We ran r2SCAN+rVV10 on orthorhombic Ca1 K2 Pb1 Sb2 in Ibam, No. 72 and found that its magnitude of e²qQ/h at the Ca site is 0.958 MHz, its highest Ca NQR frequency is 0.205 MHz, its principal component of the electric field gradient at the lead site is -9.52 ×10²¹ V/m², its asymmetry parameter of the electric field gradient at Pb is 0.04, its principal component of the electric field gradient at the antimony site is 18.4 ×10²¹ V/m² and its asymmetry parameter of the electric field gradient at Sb is 0.98. We ran r2SCAN+rVV10 on monoclinic Ce1 Sn1 Te4 Tl2 in P2/m, No. 10 and found that its D(E$_{F}$) with spin-orbit interaction is 0.91 per eV per atom. When ScZr2Bi in Cmcm is calculated with r²SCAN, the real dielectric function ε$_{1}$(633 nm) is 4.0 and the dielectric loss factor ε″ at 633 nm wavelength is 16. When orthorhombic K1 Li1 O3 Zr1 in Cmcm, No. 63 is calculated with r²SCAN, the electron effective mass m$_{e}$* along the c direction is 0.49 m_0 and the electron effective mass along [100] is 0.80 m_0. When triclinic Cl8 H2 Ru1 Tl1 in P$\bar{1}$, No. 2 is calculated with r2SCAN+rVV10, the mean local plus induced spin moment per Ru atom is 1 Bohr magnetons. When cubic Ta1 V4 Zr1 in F$\bar{4}$3m, No. 216 is calculated with r²SCAN, the average volume per atom is 16 Å^3/atom. When monoclinic Cl3 K1 Rb1 Tl1 in P2$_{1}$/m, No. 11 is calculated with HSE, the theoretical lowest direct bandgap is 4.17 eV, the theoretical band gap including spin-orbit coupling is 3.89 eV and the theoretical minimum direct band gap with spin-orbit coupling is 4.01 eV. When monoclinic Bi2 Li1 O6 Pa1 in P2$_{1}$/c, No. 14 is calculated with r²SCAN, the mean Li Bader volume is 3.8 Å³, the mean Bi Bader volume is 20.7 Å³, the mean Pa Bader volume is 16.0 Å³ and the mean O Bader volume is 16.1 Å³. We ran r²SCAN on tetragonal Ir2 Pd1 Ti3 in P4/mmm, No. 123 and found that its plasma energy is 4.13 eV, its root mean square (RMS) electron velocity on the Fermi surface is 3.59 ×10⁵ m/s, its ρ·λ is 11.3 ×10⁻¹⁶ Ω m², its min. plasma freq. is 3.03 eV, its max. plasma freq. is 4.58 eV and its resistivity–mean free path product along the best axis is 9.02 ×10⁻¹⁶ Ω m². When cubic Ca12 Pt1 Zn6 in Im$\bar{3}$, No. 204 is calculated with r²SCAN, the volume-normalised absorption cross-section of a small spherical particle in water over 400–700 nm is 44 μm²/μm³ and the volume-normalised absorption cross-section of a small spherical particle in water over 700–1350 nm is 5.6 μm²/μm³. When monoclinic Li1 Sn1 in P2/m, No. 10 is calculated with r²SCAN, the average net Bader charge per Li atom is 0.87 e and the average net Bader charge per Sn atom is -0.87 e. When rhombohedral Cd1 F6 Mo1 in R$\bar{3}$, No. 148 is calculated with r2SCAN+U shifted to the HSE06 gap, the n(E ⊥ c) at 589 nm is 1.61 and the refractive index along the c axis at 589 nm is 1.63. We ran r²SCAN on hexagonal Hf2 S1 in P6$_{3}$/mmc, No. 194 and found that its reflectivity at 450 nm is 47 %, its reflectivity at 550 nm is 49 %, its reflectivity at 633 nm is 51 % and its reflectivity at 650 nm is 51 %. We ran r²SCAN on orthorhombic Cs1 F7 Gd2 in Cmmm, No. 65 and found that its average net Bader charge per Cs atom is 0.94 e, its average net Bader charge per Gd atom is 2.35 e and its average net Bader charge per F atom is -0.81 e. When monoclinic C3 Hf2 Zr2 in C2/m, No. 12 is calculated with r²SCAN, the volume-normalised absorption cross-section of a small spherical particle in water over 400–700 nm is 15 μm²/μm³ and the volume-normalised absorption cross-section of a small spherical particle in water over 700–1350 nm is 6.8 μm²/μm³. When ScMg2Co in P4mm is calculated with r²SCAN, the Sc 3d projected DOS at the Fermi level (states/eV per Sc atom) is 0.52 and the Co 3d projected DOS at the Fermi level (states/eV per Co atom) is 0.29. We ran r²SCAN on orthorhombic Cu1 Mo1 Pd4 in Pmmm, No. 47 and found that its magnitude of e²qQ/h at the Cu site is 5.00 MHz and its highest Cu NQR frequency is 2.74 MHz. When BaSr2LaIr in P4/mmm is calculated with r²SCAN, the ΔH$_{f}$ is -0.2 eV per atom. We ran r²SCAN on trigonal Ba3 Lu2 O9 U1 in P$\bar{3}$m1, No. 164 and found that its electron effective mass m$_{e}$* along the c direction is 33 m_0. We ran r2SCAN+rVV10 on monoclinic C$_{8}$H$_{7}$FO$_{3}$ in C2, No. 5 and found that its average volume per atom is 9 Å^3/atom. Experiment gives C8H7FO3 (C2) a volume of 9.86 Å³/atom (122 K, diffraction). When tetragonal Au5 Bi1 Si2 Sr1 in P4/mmm, No. 123 is calculated with r²SCAN, the reflectivity at 450 nm is 64 %, the reflectivity at 550 nm is 62 %, the reflectivity at 633 nm is 59 % and the reflectivity at 650 nm is 58 %. When cubic Fe2 Nb1 in Fd$\bar{3}$m, No. 227 is calculated with r²SCAN, the bulk modulus is 178 GPa. When orthorhombic Ca2 Mg1 Pt2 in Immm, No. 71 is calculated with r²SCAN, the ΔH$_{f}$ is -0.9 eV per atom. When monoclinic Cu2 Ga8 Ir1 in C2/m, No. 12 is calculated with r²SCAN, the Ir 5d projected DOS at the Fermi level (states/eV per Ir atom) is 0.28, the Cu 3d projected DOS at the Fermi level (states/eV per Cu atom) is 0.12, the Ga 4s projected DOS at the Fermi level (states/eV per Ga atom) is 0.066 and the Ga 4p projected DOS at the Fermi level (states/eV per Ga atom) is 0.23.